8H-SiC (+1.8% shear, axes [11-20] and [1-100]) was studied in GW (G₀W₀@HSE06), where its calculated minimum direct energy gap equals 3.985 eV and its median optical transition energy equals 8.809 eV. In the lab, unstrained SiC (3C, F-43m) shows a smallest direct gap of 6.0 eV (298 K).

C<sub>4</sub>H<sub>6</sub>N<sub>4</sub>O<sub>3</sub>S<sub>2</sub> [P-1] (6 GPa) was studied in DD-r2SCANH, where its calculated minimum direct energy gap equals 5.460 eV.

Within DFT (r2SCAN), RuMg<sub>2</sub>H<sub>6</sub> [Fm-3m] (12 GPa) is found to have a calculated minimum direct energy gap of 3.648 eV.

RbCl2 [I4/mmm] was studied in HISS, where its calculated minimum direct energy gap equals 5.199 eV and its hole effective mass (harmonic mean over directions) equals 1.932 m₀.

Within DFT (PBEsol), ordered RhSbSe<sub>0.25</sub>S<sub>0.75</sub> [R3] ((0001) plane strained biaxially by +3%, remaining dimensions unchanged) is found to have a calculated minimum direct energy gap of 1.031 eV.

C<sub>5</sub>H<sub>4</sub>I<sub>2</sub>OS<sub>2</sub> [C2/c] was studied in HSE06+D3(BJ), where its calculated minimum direct energy gap equals 2.956 eV, its hole effective mass (harmonic mean over directions) equals 0.852 m₀, its shear modulus (VRH average) equals 7.53 GPa, its VRH-averaged elastic modulus E equals 18.73 GPa and its isotropic Poisson ratio (VRH) equals 0.244.

Within SCAN, ordered Ga<sub>0.2</sub>Al<sub>0.8</sub>As<sub>0.8</sub>Sb<sub>0.2</sub> [Imm2] (+1.5% biaxial strain parallel to (001)) is found to have a calculated minimum direct energy gap of 1.151 eV.

Within hybrid DFT (HSE06), ordered Mg<sub>0.125</sub>Cd<sub>0.5</sub>Zn<sub>0.375</sub>Te [P3m1] is found to have a calculated minimum direct energy gap of 1.613 eV.

Within DFT (LDA), NaSbS2 [C2/m] (+1.5% biaxial strain in the (001) plane) is found to have a calculated minimum direct energy gap of 0.298 eV. Measurements on NaSbS2 (alloy, Fm-3m) find a smallest direct gap of 2.0 eV (film, optical absorption).

A sheet of ordered SnSe<sub>0.5</sub>Te<sub>0.5</sub> was studied in sX-LDA, where its calculated minimum direct energy gap equals 0.749 eV.

Within hybrid DFT (HSE06), CuSc<sub>5</sub>Se<sub>6</sub>S<sub>2</sub> [R3m] ((0001) plane strained biaxially by +1%, remaining dimensions unchanged) is found to have a calculated minimum direct energy gap of 2.008 eV, an energy relative to the unstrained structure of 1.930 meV per atom and a mean in-plane stress σ<sub>∥</sub> (positive = tensile) of 1.411 GPa.

Within DD-r2SCANH, C20H28Br2O4 [P21/c] is found to have a calculated minimum direct energy gap of 6.722 eV.

Within DFT (r2SCAN), Sr<sub>4</sub>SbAsBr<sub>2</sub> [I-4m2] is found to have a calculated minimum direct energy gap of 1.486 eV.

Within DFT (r2SCAN), TlLi<sub>2</sub>AsI<sub>6</sub> [R-3] is found to have a calculated minimum direct energy gap of 2.166 eV.

GaAlTeSSe [Pc] (+1.12% shear, axes [100] and [010]) was studied in GLLB-SC, where its calculated minimum direct energy gap equals 3.205 eV.

Within DFT (r2SCAN), ordered Zn<sub>0.75</sub>Hg<sub>0.25</sub>S<sub>0.5</sub>Se<sub>0.5</sub> [R3m] is found to have a calculated minimum direct energy gap of 1.120 eV.

kesterite ZnCu<sub>2</sub>GeS<sub>4</sub> [I-4] (uniaxially strained by -3% along [110], zero transverse strain) was studied in DFT (LDA), where its calculated minimum direct energy gap equals 0.812 eV. Experiment gives unstrained ZnCu2GeS4 (I-4) a band gap of 2.25 eV (single crystal, spectroscopic ellipsometry at room temperature).

C<sub>16</sub>H<sub>4</sub>F<sub>6</sub>P<sub>2</sub>Te<sub>2</sub> [P-1] was studied in vdW-DF, where its calculated minimum direct energy gap equals 1.265 eV.

Within r2SCAN+D3(BJ)+SOC, CsScS2 [P63/mmc] is found to have a calculated minimum direct energy gap of 2.899 eV.

La<sub>2</sub>Ba<sub>2</sub>O<sub>5</sub> [P2<sub>1</sub>/c] was studied in DFT (LDA), where its calculated minimum direct energy gap equals 3.719 eV.

Within HSEsol, ordered MgS<sub>0.8</sub>Te<sub>0.2</sub> [I-4] is found to have a calculated minimum direct energy gap of 3.750 eV and a median optical transition energy of 7.201 eV.

Within hybrid DFT (HSE06), GaCo<sub>2</sub>Nb<sub>2</sub>As [I-42d] is found to have a calculated minimum direct energy gap of 1.130 eV.

Cs2KRbMg2Cd2Sb4 [Fmm2] (+1.2% uniaxial strain along [100]) was studied in hybrid DFT (HSE06), where its calculated minimum direct energy gap equals 0.845 eV, its hole effective mass (harmonic mean over directions) equals 0.395 m₀, its energy relative to the unstrained structure equals 0.681 meV per atom and its tension-positive uniaxial stress equals 0.507 GPa.

Within mTASK, ordered Al<sub>2</sub>SSe<sub>1.5</sub>Te<sub>0.5</sub> [Pm] is found to have a calculated minimum direct energy gap of 1.772 eV.